DFT results

Calculations on rhombohedral Sc2InGaN4 (R-3m) with r²SCAN yield a calculated direct gap E_g,dir of 2.717 eV.
With HSE12, we obtain for CsKBr2 (R-3m) (at 1 GPa) a calculated direct gap E_g,dir of 5.948 eV.
With HSE12s, we obtain for orthorhombic LaNiGe3 (Fmm2) a mean density of states in a window of roughly ±0.4 eV centred on E_F of 0.208 states/eV per atom.
Calculations on tetragonal CdMg4O5 (I-4m2) with HSE06+BSE yield an E_B of the lowest-lying direct exciton of 0.793 eV and an excitation energy of the lowest-lying bright excitonic state of 2.551 eV.
With r²SCAN, we obtain for orthorhombic Na2GeBr2Cl2 (Cmmm) a lowest zone-center optical phonon frequency (negative if imaginary) of -34.27 1/cm, an orientationally averaged electronic relative permittivity ε_r,∞ of 3.467 and a mean long-wavelength refractive index of 1.862.
Calculations on hexagonal SiO2 (silica) (P6322) (+2.25% shear, axes [11-20] and [1-100]) with TPSSh yield a calculated bandgap energy of 6.81 eV. As measured, unstrained SiO2 (quartz, P3121) has a band gap of 9.0 eV (approximate).
Calculations on tetragonal Ga4BAs5 (I-4m2) with PET-OMat-S+D3(BJ) (machine-learned potential) yield an enthalpy of formation of -0.13 eV per atom.
Calculations on tetragonal Ta3NbV2C6 (P4mm) with OFR2 yield a calculated bandgap energy of 0.00 eV.
With r2SCAN-L, we obtain for Rb4AgH5 (R-3m) a harmonic mean of the directional hole effective masses of 1.256 m0.
With r²SCAN, we obtain for hexagonal YPdAs (P63mc) a volume per atom of 19.9 Å³ per atom.
With GGA-PBEsol, we obtain for beta-PbO2 (P42/mnm) a volume per atom of 14.2 Å³ per atom. Experimentally, it has a volume of 13.88 Å³/atom (diffraction).
Calculations on monoclinic Pb2Cd2S3Te (Pm) (uniaxially strained by +4.5% along [010]) with r²SCAN yield a volume per atom of 30.8 Å³ per atom.
With GGA-PBEsol, we obtain for La2TiTe (R-3m) (remark: not the ground state) an aggregate compressional wave velocity V_P of 3.150 km s⁻¹, a polycrystalline transverse sound velocity of 1.411 km s⁻¹ and an elastic-constant Debye temperature T_D of 151.3 K.
With r²SCAN, we obtain for Sr2Fe3O5 (Cmmm) a volume per atom of 13.7 Å³ per atom.
Calculations on monoclinic CaCdZnO3 (P21/m) with PET-OMAD-S (machine-learned potential) (remark: without LO-TO splitting) yield a highest Γ-point phonon frequency of 494 1/cm.
Calculations on cubic LiCo2Si (Fm-3m) with AM05 yield a lowest zone-center optical phonon frequency (negative if imaginary) of 260.4 1/cm.
Calculations on tetragonal CaNiZnSi2 (I-4m2) with r²SCAN yield an enthalpy of formation of -0.49 eV per atom.
Calculations on tetragonal SrNi2B2N (I4/mmm) with HSE yield a compression modulus of 151 GPa.
Calculations on tetragonal SrGa2Te4 (I422) with r²SCAN yield a ρ_calc of 5.219 g/cm3, a mean nearest-neighbor separation of 2.767 angstrom, an a of 8.350 angstrom, a c of 6.731 angstrom and an average nearest-neighbor distance around Ga (CN = 4) of 2.642 angstrom.
Calculations on tetragonal Ca2CoPtN (P4/mmm) with PBEsol+DMFT yield a maximum dynamically screened moment of a d shell in the paramagnetic state of 1.409 μB, a maximum instantaneous local moment of a d shell of 1.841 μB and a quasiparticle mass enhancement of 3.936.
With HSE, we obtain for tetragonal ZrTiSi (I4/mmm) ((001) in-plane biaxial strain of -1.2%) a calculated bandgap energy of 0.00 eV.
Calculations on tetragonal VAu (P4/nmm) with HSE yield a mean density of states in a window of roughly ±0.2 eV centred on E_F of 0.478 states/eV per atom, an electron spin polarization in an energy window around E_F of 15.03 % and a largest atomic spin magnetic moment of 0.996 μB.
With rev-vdW-DF2, we obtain for monoclinic Cs2CaZn2Se3S (Cm) (at the lattice parameters of Cs2SrZn2Se3S) a calculated bandgap energy of 1.68 eV.
Calculations on rhombohedral Ga2PSb (R3m) with HISS yield a volume per atom of 24.0 Å³ per atom.